Sr4TeSeH4 [#10] was studied in r2SCAN, where its cell volume per atom equals 21.6 Å³ per atom.
Y2ScN3(0 1 0) surface [#71] (7.1 Å thick layer) was studied in HSE06, where its calculated min. direct gap equals 1.217 eV.
Within r²SCAN+D3(BJ), Cd replacing Mo (CdMo) in Mo3Ir [#223] (site fraction 1/24) is found to have a substitution energy of 1.42 eV.
Within PBEsol, a neutral Ga monovacancy (VGa) (site 2 of 3) in Ga3Al3N5P [#6] (24-atom host supercell, chemical potentials taken from the elemental phases) is found to have an E_f of 2.15 eV.
Within rev-vdW-DF2, Pb replacing Sn (PbSn) in Pd9NiSn2 [#123] (site fraction 1/4) (remark: doubtful: the cells may be in different spin or electronic states, so their differences needn't come from the stated change) is found to have a total magnetization of the cell of 0.384 μ_B.
Neutral H in an interstitial position (H(i)) in ScIrAu2 [#123] (32-atom host supercell, chemical potentials taken from the elemental phases) was studied in vdW-DF3-opt2 (remark: doubtful: it includes the strain energy of another functional's geometry), where its E_f equals 0.81 eV.
Within LDA, La3Al3Si(0 1 0) surface [#44] (11.0 Å thick layer) is found to have an electron work function of 3.40 eV.
Within PBEsol, the (100) surface of RhCoP [P4/nmm] (8.8 Å film) is found to have a DOS within ~0.2 eV of E_F of 1.008 states/eV per atom.
Within PBEsol, BaSrZnBi2 [#36] is found to have an E_f of -0.73 eV per atom.
Ti6In2O(10-10) surface [#164] (10.2 Å thick layer) was studied in PBEsol, where its surface energy equals 1.79 J m-2.
Within HSE06, Ag replacing Ga (AgGa) in rhombohedral perovskite LaGaO3 (site fraction 1/8) is found to have a calculated maximum bandgap in the neighbourhood of the Fermi energy of 2.742 eV, a calculated energy gap between occupied and unoccupied states of 1.963 eV, a total magnetization of the cell of 2 μ_B and a maximum spin magnetic moment on a single atom of 0.845 μ_B. In the lab, undoped LaGaO3 (orthorhombic perovskite, Pnma) shows a band gap of 4.4 eV.
Ba2ZnSe3 [#62] was studied in r²SCANh, where its calculated maximum bandgap in the neighbourhood of the Fermi energy equals 2.739 eV and its calculated energy gap between occupied and unoccupied states equals 2.739 eV.
Within PBEsol, LaZn2GaGe(1 0 0) surface [#44] (8.5 Å thick layer) is found to have a surface energy of 1.07 J m-2.
Within PET-OMAD-S (machine-learned potential), IrSn4 [#125] is found to have a C44 of 31.70 GPa, an isotropic Poisson ratio (VRH) of 0.309, a longitudinal acoustic velocity (polycrystalline average) of 3.568 km/s, a polycrystalline shear wave velocity of 1.877 km/s and a Debye characteristic temperature from elastic data of 220.8 K. Experiment gives IrSn4 (P3121) a Debye temperature of 255 K (single crystal, calorimetric, low-temperature specific heat).
A neutral Ti monovacancy (VTi) (site 1 of 2) in ordered TiCoCuGa0.5Al0.5 [#115] (32-atom host supercell, chemical potentials taken from the elemental phases) was studied in PET-OMat-S (machine-learned potential), where its E_f equals 1.37 eV.
ordered MgPbSe1.5Te0.5 [#1] was studied in PET-MAD-S 1.6 (machine-learned potential), where its E_f equals -0.93 eV per atom.